r2SCAN+rVV10 predicts that C16H8S3 (P212121) has a mean atomic volume of 11.0 Å³ per atom. Experiment gives it a volume of 11.37 Å³/atom (173 K, diffraction).
GGA-PBEsol gives cubic Ba2IrPtSe6 (No. 225) (pressure: 2 GPa) a mean atomic volume of 24.3 Å³ per atom.
MACE-MPA-0 (machine-learned potential) gives tetragonal Nb3RuMo4 (No. 123) a mean atomic volume of 16.3 Å³ per atom.
SevenNet-l3i5 (machine-learned potential) predicts that hexagonal PuCl3 (No. 194) has a mean atomic volume of 23.6 Å³ per atom. In experiments on PuCl3 (P63/m), the volume is 24.99 Å³/atom (diffraction).
r²SCAN gives orthorhombic WRh (No. 38) a mean atomic volume of 14.9 Å³ per atom.
MS1 predicts that hexagonal LaB4C4 (No. 187) has a mean atomic volume of 13.0 Å³ per atom.
PET-MAD-S 1.6 (machine-learned potential) predicts that TaIr3Mg2 (P4/mmm) (at 5 GPa) has a mean atomic volume of 15.0 Å³ per atom.
GGA-PBEsol gives cubic PrAg7O12 (No. 204) (+0.75% axial strain in the [110] direction) a mean atomic volume of 11.9 Å³ per atom.
GGA-PBEsol gives Hg5Se4Te (R3m) (+3% biaxial strain in the (0001) plane) a mean atomic volume of 31.1 Å³ per atom.
optPBE-vdW predicts that K3AsP2 (C2/c) (+1.6% uniaxial strain along [100]) has a mean atomic volume of 33.5 Å³ per atom.
r²SCAN predicts that tetragonal CaWS4 (No. 88) has a mean atomic volume of 24.4 Å³ per atom.
r²SCAN predicts that monoclinic Ag7Ni (No. 12) has a mean atomic volume of 16.4 Å³ per atom.
r²SCAN gives monoclinic Cd2InSn (No. 11) a mean atomic volume of 24.8 Å³ per atom.
GGA-PBEsol predicts that tetragonal ZnLuAlSe4 (No. 82) (pressure: 1 GPa) has a mean atomic volume of 23.0 Å³ per atom.
PET-MAD-S 1.6 (machine-learned potential) gives orthorhombic Ti2Pt3 (No. 63) (+2.4% axial strain in the [001] direction) a mean atomic volume of 15.9 Å³ per atom.
LDA gives hexagonal Ti4InSn (No. 187) a mean atomic volume of 17.2 Å³ per atom.
OFR2 gives cubic TiV4W (No. 216) a mean atomic volume of 14.1 Å³ per atom.
GGA-PBEsol gives monoclinic GaAl3N2As2 (No. 8) (-1% equibiaxial strain in (010)) a mean atomic volume of 15.4 Å³ per atom.
PET-MAD-S 1.6 (machine-learned potential) predicts that trigonal BaYCu2Pb2 (No. 164) has a mean atomic volume of 26.3 Å³ per atom.
GGA-PBEsol gives cubic CsPbCl3 (Pm-3m) (-1% biaxial strain in the (001) plane) a mean atomic volume of 34.8 Å³ per atom. In experiments on unstrained CsPbCl3 (Pm-3m), the volume is 35.22 Å³/atom (diffraction).
r²SCAN predicts that trigonal NaInHfF6 (No. 149) (+1% equibiaxial strain in (10-10)) has a mean atomic volume of 18.2 Å³ per atom.
HSE predicts that Sr2Pd3ZnGe4 (P-4m2) has a mean atomic volume of 19.9 Å³ per atom.
PET-MAD-S 1.6 (machine-learned potential) predicts that monoclinic TaNbPd6 (No. 11) (pressure: 2 GPa) has a mean atomic volume of 15.1 Å³ per atom.
r²SCAN predicts that hexagonal LaZnSi (No. 187) has a mean atomic volume of 22.6 Å³ per atom.
GGA-PBEsol gives trigonal CsAlAsH (No. 156) (+2.4% equibiaxial strain in (0001)) a mean atomic volume of 24.8 Å³ per atom.
GGA-PBEsol gives SrCu2Se2 (C2/c) a mean atomic volume of 22.3 Å³ per atom.
r2SCAN+SOC predicts that tetragonal Nb2Mo5 (No. 139) has a mean atomic volume of 16.2 Å³ per atom.
r²SCAN gives orthorhombic Rh4AuMg3 (No. 65) a mean atomic volume of 14.9 Å³ per atom.
GGA-PBEsol predicts that cubic Fe3Al (No. 225) has a mean atomic volume of 11.3 Å³ per atom.
r²SCAN gives tetragonal AlTi4Mo5 (No. 123) a mean atomic volume of 15.7 Å³ per atom.
SevenNet-0 (machine-learned potential) gives rhombohedral TlLi2BiCl6 (No. 148) a mean atomic volume of 29.8 Å³ per atom.
rev-vdW-DF2 predicts that orthorhombic Ti2SnMoS8 (No. 25) has a mean atomic volume of 19.8 Å³ per atom.